formula & space group & case & measured & theory & remark & result \\
\hline
orthorhombic CrO(OH) & P2$_{1}$2$_{1}$2$_{1}$ & - & - & r2SCAN+U+rVV10 & - & magnetization M 0.0 μB per atom \\
orthorhombic Cs$_{2}$Cd$_{7}$Te$_{8}$ & C222 & - & - & HSE06 & - & theoretical bandgap energy 1.3 eV \\
tetragonal Mn$_{3}$GaAs & P4/nmm & - & - & r2SCAN & - & magnetic energy difference ΔE = E$_{other}$ − E$_{FM}$ (lowest-energy other order) -104 meV per magnetic atom \\
Ba2CrWO6 & Fm-3m & - & - & r2SCAN & - & magnetization M 0.2 μB per atom \\
β-MoSi2 & P6222 & - & MoSi2 (I4/mmm): formation enthalpy = -31.48 kcal/mol, or -0.455 eV/atom (298 K) & r2SCAN & - & ΔE$_{f}$ -0.4 eV atom⁻¹ \\
orthorhombic Li$_{3}$Co$_{2}$TaO$_{6}$ & Fddd & - & - & r2SCAN+U & - & ρ$_{calc}$ 6.17 g/cm³; energy relative to the most stable decomposition products 7 meV atom⁻¹ \\
Sb2O2(SO4) & P21212 & - & - & PBE & - & ΔE$_{f}$ -1.3 eV atom⁻¹ \\
trigonal CsPTeO$_{6}$ & P312 & - & - & r2SCAN+rVV10 & - & magnetization M 0.0 μB per atom \\
tetragonal CsTi$_{2}$O$_{3}$F$_{3}$ & I4$_{1}$ & - & - & r2SCAN & - & theoretical direct band gap 3.63 eV \\
NaNiGaF6 & P-31c & - & - & r2SCAN+U & the magnetic order is undecided & magnetization M 0.2 μB per atom \\
Ba2CoRuO6 & C2/m & pH: 7 & - & a Pourbaix diagram (r2SCAN, with tabulated energies of ions and oxides) & - & mole fraction of constituent elements other than O and H leached or evolved as gas at 1.23 V, pH 7 50 %; volume ratio of oxygen-containing solid products to the parent phase at pH 7 and 1.23 V 0.5 \\
CuMo2O7 & P21 & - & - & r2SCAN & - & ΔE$_{f}$ -1.7 eV atom⁻¹ \\